Task: estimate the PBEsol result for Ga₂CS [R3m, No. 160].
Answer: CBM effective mass 0.31 m_e

Q: What does PBEsol give for InGa₃O₆ [R3, No. 146] (uniaxially strained by -1.5% along [0001])?
A: The CBM effective mass is 0.20 m_e.

Task: estimate the GFN1-xTB (tight binding) result for TiO2-II [Pbcn] (-1% uniaxial strain along [001]) (remark: without LO-TO splitting).
Answer: top zone-centre optical mode 708 1/cm
When unstrained TiO2 (rutile, P42/mnm) is measured, the highest zone-centre phonon is 826 cm⁻¹ (single crystal, B2g mode).

Q: What does PBEsol give for Sc₂BiNiO₆ [R3, No. 146]?
A: The average volume per atom is 11.6 Å3/atom.

Task: estimate the PBE result for SnGe2N4 [Pm] (-2.25% uniaxial strain along [100]).
Answer: longest Sn–neighbour distance in the first coordination sphere 2.053 Å and average Poisson strain 0.591 %

Task: estimate the PBEsol result for MgZnO2 [R3m] (-1.2% biaxial strain in the (0001) plane).
Answer: energy relative to the unstrained structure 2.927 meV/atom and average in-plane stress (tensile positive) -3.132 GPa

Task: estimate the PBEsol result for Ge₂Bi₂SeTe₄ [Cm, No. 8].
Answer: mean distance between the bismuth site and the 6 closest atoms 3.070 Å

Task: estimate the AM05 result for TiTaRu₂ [P4/mmm, No. 123] (remark: without LO-TO splitting).
Answer: top zone-centre optical mode 279 1/cm

Task: estimate the PBE result for Cd₂BeS₂Se [Imm2, No. 44].
Answer: average volume per atom 22.6 Å3/atom

Q: What does PBE give for ScAl₂BN₄ [Pm, No. 6]?
A: The unit cell dimension a is 4.740 Å, the cell parameter along the b axis is 3.086 Å, the lattice parameter c is 5.563 Å, the calculated density is 3.383 g/cm3, the average distance from each atom to its closest neighbor is 1.773 Å and the angle β between the conventional lattice vectors a and c is 90.01 degrees.

Task: estimate the revPBE+D3(BJ) result for Al₃GaAs₄ [P4̄3m, No. 215] (biaxially strained by -0.75% in the (111) plane).
Answer: average volume per atom 22.0 Å3/atom

Q: What does LAK give for WMo₂S₆ [Cm, No. 8] (uniaxially strained by +0.75% along [010])?
A: The computed minimum direct band gap is 1.395 eV.

Task: estimate the PBEsol result for Ga₃Al₃N₃As₂P [P31m, No. 157].
Answer: near-Fermi-level density of states (DOS, window half-width ≈ 0.4 eV) 0.120 states/eV per atom

Q: What does r2SCAN+rVV10 give for FeAsS [P21/c]?
A: The average volume per atom is 14.1 Å3/atom.
In experiments on FeAsS (P21/c), the volume is 14.62 Å³/atom (diffraction).

Q: What does PBEsol give for ScTaO4 [P-4m2] (remark: doubtful)?
A: The CBM effective mass is 0.65 m_e.

Task: estimate the PBE+D3 result for InAlN₂ [Cm, No. 8].
Answer: direction-averaged hole mass m_h (harmonic mean) 1.339 m_e

Q: What does PBE give for Cs₃Ta₂NbO₉ [P3̄m1, No. 164]?
A: The CBM effective mass is 0.41 m_e.

Task: estimate the PBEsol result for Ti₂HfCN₂ [Imm2, No. 44] (uniaxially strained by -1% along [100]).
Answer: average volume per atom 10.2 Å3/atom

Q: What does LDA give for caesium calcium hydride [Pm3̄m, No. 221] (biaxially strained by -1% in the (111) plane) (remark: without LO-TO splitting)?
A: The top zone-centre optical mode is 1135 1/cm.

Q: What does PBE give for an ultrathin sheet of In₂SeS (ε_biax = +1.2% in plane) (remark: without LO-TO splitting)?
A: The top zone-centre optical mode is 254 1/cm.

Task: estimate the PBE result for Hf₂Ti₂CN₃ [R3m, No. 160] ((0001) plane strained biaxially by +2%, remaining dimensions unchanged).
Answer: near-Fermi-level density of states (DOS, window half-width ≈ 0.2 eV) 0.393 states/eV per atom, energy relative to the unstrained structure 15.64 meV/atom and average in-plane stress (tensile positive) 11.30 GPa

Task: estimate the PBE result for hafnium(III) nitride [P6₃/mmc, No. 194].
Answer: near-Fermi-level density of states (DOS, window half-width ≈ 0.2 eV) 0.262 states/eV per atom

Task: estimate the MACE-MPA-0 (machine-learned potential) result for potarite (PdHg).
Answer: average volume per atom 18.0 Å3/atom
Experiment gives PdHg (P4/mmm) a volume of 16.95 Å³/atom (diffraction).

Task: estimate the PBE result for Mn₃Ni₃SbP₂ [P6̄, No. 174].
Answer: computed bandgap energy 0.00 eV

Task: estimate the r2SCAN result for RhCu [P6̄m2, No. 187].
Answer: average volume per atom 12.9 Å3/atom

Task: estimate the PBE result for InGa₃N₂As₂ [Pm, No. 6] (uniaxially strained by +1% along [010]).
Answer: near-Fermi-level density of states (DOS, window half-width ≈ 0.2 eV) 0.127 states/eV per atom, energy relative to the unstrained structure 0.550 meV/atom and σ (uniaxial, tension positive) 0.956 GPa

Q: What does Tersoff (force field) give for 3C-SiC [F-43m]?
A: The ΔE relative to the WZ phase is 0.00 meV/atom.

Q: What does PBE give for W₂MoO₉ [Cmmm, No. 65] (biaxially strained by +2.4% in the (001) plane) (remark: doubtful: the gap is so narrow that the bands may be inverted)?
A: The direction-averaged hole mass m_h (harmonic mean) is 1.974 m_e.

Task: estimate the PBEsol result for La4CuAlO8 [C2/m] (-2.4% biaxial strain in the (010) plane).
Answer: energy relative to the unstrained structure 11.23 meV/atom and average in-plane stress (tensile positive) -5.515 GPa

Q: What does PBEsol give for MgNiCr₄O₈ [F4̄3m, No. 216] (remark: doubtful)?
A: The average volume per atom is 10.1 Å3/atom.

Q: What does PW91 give for Ti2InC [P63/mmc] (at 3 GPa)?
A: The near-Fermi-level density of states (DOS, window half-width ≈ 0.2 eV) is 0.321 states/eV per atom.

Task: estimate the r2SCAN result for ScSnGeSbSe₅ [P3m1, No. 156] (biaxially strained by +1% in the (0001) plane) (remark: doubtful: it includes the strain energy of another functional's geometry).
Answer: energy relative to the unstrained structure 5.659 meV/atom